- FeB [Pnma], uniaxially strained by -2.4% along [010]: DFT-PBEsol a-axis length 5.390 Å, length of lattice vector b 2.870 Å, c 3.977 Å, ρ_calc 7.195 g/cc, mean nearest-neighbour (NN) spacing 1.938 Å, shortest B–neighbor distance in the first coordination shell 1.772 Å; vs expt.: FeB (Pnma): a = 5.505 Å (powder XRD, on the paper's own axes); unstrained FeB (orthorhombic, Pnma): density 6.7 g/cm³